As measured, TiNiSi (Pnma) has a volume of 13.19 Å³/atom (diffraction). When TiNiSi (space group P-62m) (compare: structure) is calculated with RPBE, the RPBE equilibrium volume is 13.51 Å³/atom, the RPBE formation energy is -0.782 eV atom⁻¹ and the highest RPBE on-site magnetic moment is 0.00 Bohr magnetons. When CoFeSiO4 (space group Cmc21) is calculated with r2SCAN+U, the density ρ is 4.78 g/cc and the energy relative to competing phases is 44 meV atom⁻¹. Experimentally, Cd2V2O7 (P-1) has a volume of 12.79 Å³/atom (296 K, diffraction). When thortveitite-type cadmium pyrovanadate is calculated with r2SCAN+U, the mean atomic volume is 14.1 Å³/atom. We ran DFT (PBE) on Ta3PdH3 (space group Pmma) and found that its density ρ is 14.39 g/cc, its energy relative to competing phases is 44 meV atom⁻¹, its cohesive energy is 5.15 eV atom⁻¹ and its DOS(E_F) is 0.33 per eV per atom. We ran r2SCAN+rVV10 on Ag1 Br4 Cs2 (space group #123) and found that its density ρ is 3.95 g/cc, its energy relative to competing phases is 75 meV atom⁻¹ and its cohesive energy is 2.82 eV atom⁻¹. When Cu1 Pb1 Y1 (space group #186) is calculated with DFT (r2SCAN), the mean atomic volume is 22.4 Å³/atom. When Cu3 Li4 Na1 O12 (space group #12) is calculated with DFT (r2SCAN), the density ρ is 3.72 g/cc and the cohesive energy is 3.61 eV atom⁻¹. When Cs3 Fe5 O12 (space group #6) is calculated with r2SCAN+U, the calculated band gap is 0.49 eV. We ran r2SCAN+U on F6 Fe1 Sc1 (space group #148) and found that its mean atomic volume is 14.0 Å³/atom. When Cl3 Rb1 (space group #223) is calculated with DFT (r2SCAN), the formation energy from the elements is -0.88 eV atom⁻¹. When AlSbO3 (space group R-3) is calculated with r2SCAN+rVV10, the density ρ is 4.71 g/cc, the energy relative to competing phases is 1 meV atom⁻¹ and the cohesive energy is 5.43 eV atom⁻¹. We ran HSEsol on CsSnCl3 (space group R3m) and found that its magnetic moment per atom is 0.00 μB/atom.